r²SCAN+SOC predicts that WTiCAs in P6_3mc has a volume per atom of 13.2 Å³/atom. SevenNet-0 (machine-learned potential) gives Zn2ZrY in P4/mmm a volume per atom of 20.8 Å³/atom. r²SCAN+SOC gives Ag3Cu in I4/mmm a volume per atom of 15.9 Å³/atom. SevenNet-0 (machine-learned potential) gives Fe3Se in Cmcm (remark: doubtful: it relaxed to a cell whose proportions differ from the given one's by over 8%) a volume per atom of 14.0 Å³/atom. r²SCAN-L predicts that BaPdGe3 in I4mm (at 1 GPa) has a volume per atom of 21.9 Å³/atom. PET-OMat-S (machine-learned potential) gives MgO in P3m1 a volume per atom of 12.2 Å³/atom. Experimentally, MgO (Fm-3m) has a volume of 9.35 Å³/atom (300 K, diffraction). SOGGA gives SnTaTiHf in P4mm a volume per atom of 18.8 Å³/atom. PET-OMat-S (machine-learned potential) predicts that Al3GaN3P in Amm2 (at 15 gigapascals) has a volume per atom of 11.9 Å³/atom. GGA-PBEsol predicts that CoKCs2H6 in Fm-3m has a volume per atom of 15.6 Å³/atom. MACE-MPA-0 (machine-learned potential) predicts that ZnAu2CdBa in F222 has a volume per atom of 25.2 Å³/atom. vdW-DF2 predicts that Sn2CuAu2Ni in Immm (+1.5% [001] uniaxial strain) has a volume per atom of 21.2 Å³/atom. LDA predicts that SrCsH2F in P4/mmm has a volume per atom of 20.6 Å³/atom. MACE-MPA-0 (machine-learned potential) predicts that WIn3Te2 in I4/mmm has a volume per atom of 29.3 Å³/atom. GGA-PBEsol predicts that Sc2Ni2Ge in Immm (+3% biaxial strain in the (010) plane) has a volume per atom of 16.0 Å³/atom. MACE-MPA-0 (machine-learned potential) predicts that Na2TlNbO4 in I-42m (-1% biaxial strain in the (001) plane) (remark: doubtful: it relaxed to a cell whose proportions differ from the given one's by over 8%) has a volume per atom of 18.2 Å³/atom. GGA-PBEsol predicts that AgAlTe2 in Pmn21 has a volume per atom of 30.1 Å³/atom. When AgAlTe2 (I-42d) is measured, the volume is 29.31 Å³/atom (diffraction). r²SCAN+D4 gives InAg2 in Cm a volume per atom of 18.8 Å³/atom. rMS-RPBEl gives L21 GaMnRu2 (remark: not the ground state) a volume per atom of 13.1 Å³/atom. GGA-PBEsol gives IrBaGe3 in Fmm2 a volume per atom of 20.8 Å³/atom. GGA-PBEsol gives ScHg2CuTe4 in Cm a volume per atom of 31.6 Å³/atom. HSE predicts that SnCu2MgTe3Se in Cm has a volume per atom of 28.6 Å³/atom. r²SCAN gives InB3As4 in R3m (at 10 gigapascals) a volume per atom of 15.2 Å³/atom. r²SCAN predicts that Al4RhNiPt2Ir4 in I4mm has a volume per atom of 13.6 Å³/atom. HSE gives CdSrBaSb2 in Cm a volume per atom of 36.3 Å³/atom. HSE06+D3(BJ) gives MoZrS4 in Pmmn (+3.6% [100] uniaxial strain) a volume per atom of 19.0 Å³/atom. vdW-DF2 predicts that ordered W0.5Mo0.5Rh in Pmmm has a volume per atom of 15.9 Å³/atom. MS-PBEl gives ReRh2 in Immm a volume per atom of 13.8 Å³/atom. MACE-MPA-0 (machine-learned potential) gives InCuNiPd in I-4m2 a volume per atom of 14.6 Å³/atom. MACE-MPA-0 (machine-learned potential) gives ZnAu2SiTe4 in I-4 a volume per atom of 30.3 Å³/atom. r²SCAN gives ordered Rb0.8K0.2H in R-3m a volume per atom of 26.1 Å³/atom. HSE predicts that MgSrO2 in P4/nmm has a volume per atom of 13.7 Å³/atom. r²SCAN+rVV10 predicts that PbBaI in R-3m (+3% [11-20] uniaxial strain) has a volume per atom of 43.7 Å³/atom.